rhombohedral CsLaS₂ in R3̄m, no. 166, (112̄0)-plane biaxial strain: +1.6%
functional: PET-OMat-S (machine-learned potential)
volume per atom: 33.8 Å³/atom

cubic SnC₂N₄ in Pn3̄m, no. 224
functional: r2SCAN meta-GGA
volume per atom: 27.7 Å³/atom

CuPN2 in I-42d, -2.4% uniaxial strain along [001]
functional: vdW-DF-cx
calculated direct band gap: 2.147 eV

AgAuSn8 in C222
functional: rVV10
D(E) averaged from about 0.2 eV below to about 0.2 eV above EF: 0.465 states/eV per atom

ε-Ti₂N
functional: HSE06 hybrid DFT
remark: doubtful: it includes the strain energy of another functional's geometry
E_f: -1.43 eV per atom
expt.: formation enthalpy = -397.4 kJ/mol (handbook value quoted as experimental)

CuAuInAlTe4 in I-4, +1.6% biaxial strain in the (110) plane
functional: HSE06 hybrid DFT
unit-cell edge length a: 6.233 Å
lattice constant c: 12.71 Å
mass per unit volume: 6.140 g/cm³
nearest-neighbor distance averaged over all atoms: 2.667 Å
smallest first-neighbour distance of gold: 2.749 Å
first-shell Au bond distance (max.): 2.764 Å

hexagonal close-packed Lu, +1.5% [112̄0] uniaxial strain
functional: SevenNet-l3i5 (machine-learned potential)
lowest zone-center optical phonon frequency (negative if imaginary): 57.22 cm⁻¹

rhombohedral Zr₄SiN₅ in R3̄m, no. 166
functional: PET-OMAD-S (machine-learned potential)
elastic tensor component C44: 174.3 GPa
Poisson's ratio from the Hill-averaged bulk and shear moduli: 0.270
longitudinal acoustic velocity (polycrystalline average): 7.769 km/s
transverse acoustic velocity vT in polycrystalline form: 4.360 km/s
θD from elastic constants: 649.9 K

monoclinic Sc₂AlNbO₇ in Cm, no. 8
functional: HSE06 hybrid DFT
median photon energy of the optical transitions: 9.834 eV

Ti3MoCo2Si3 in Amm2, +1% biaxial strain in the (001) plane
functional: r2SCAN meta-GGA
first-shell Co bond distance (max.): 2.393 Å
lattice strain Δd/d0 of the (001) planes: -0.697 %

rhombohedral Pd₂NiSn₄ in R3̄m, no. 166
functional: r2SCAN meta-GGA
D(E) averaged from about 0.2 eV below to about 0.2 eV above EF: 0.351 states/eV per atom

monoclinic La₂YIn₃Te₆ in C2/m, no. 12
functional: r2SCAN meta-GGA
transverse acoustic velocity vT in polycrystalline form: 1.780 km/s
θD from elastic constants: 177.6 K

monoclinic TaNb₂Mo₃ in P2/m, no. 10
functional: rMS-RPBEl
remark: doubtful: it includes the strain energy of another functional's geometry
E_f: -0.09 eV per atom

Hf4Si2AsS in P-6m2
functional: revTPSS
reflectance (589 nm): 51.42 %
refractive index at 193 nm: 1.641
193 nm extinction coefficient: 2.426

monoclinic FeO₂Br in C2/m, no. 12, at the lattice parameters of FeO₂I
functional: optPBE-vdW
magnetic moment per atom: 0.00 μB per atom

orthorhombic Mo₂InGaO₈ in Imm2, no. 44, at 5 GPa
functional: LAK
D(E) averaged from about 0.4 eV below to about 0.4 eV above EF: 0.202 states/eV per atom
spin polarization near the Fermi level: 92.14 %
largest atomic spin magnetic moment: 1.274 μB

A15 V3Sn in Pm-3n, -2.4% uniaxial strain along [111]
functional: HSE06 hybrid DFT
D(E) averaged from about 0.2 eV below to about 0.2 eV above EF: 0.816 states/eV per atom
total energy per atom referenced to zero strain: 0.970 meV/atom
tension-positive uniaxial stress: -1.302 GPa

tetragonal Pt₃Cu₅ in P4mm, no. 99
functional: r2SCAN meta-GGA
volume per atom: 13.1 Å³/atom

tetragonal Ag₆CdGa in P4/mmm, no. 123
functional: r2SCAN+SOC
volume per atom: 17.4 Å³/atom

LiSc4Ir2 in R-3m
functional: r2SCAN meta-GGA
bulk elastic modulus: 105 GPa

cubic CoAl₂ in Fm3̄m, no. 225
functional: HSE06 hybrid DFT
D(E) averaged from about 0.2 eV below to about 0.2 eV above EF: 0.470 states/eV per atom
mean carrier speed at the Fermi energy: 7.835 10⁵ m/s

AgCuS2 in P21/c
functional: r2SCAN meta-GGA
remark: doubtful: two programs disagree under PBEsol
lattice constant b: 4.145 Å

orthorhombic Li₂SnTe₃ in Imm2, no. 44
functional: vdW-DF-C09
remark: doubtful
directionally averaged hole effective mass (harmonic mean): 1.008 m_0

tetragonal Ti₄WCu₃ in P4/mmm, no. 123, (100)-plane biaxial strain: -4.5%
functional: mBEEF
magnetic moment per atom: 0.35 μB per atom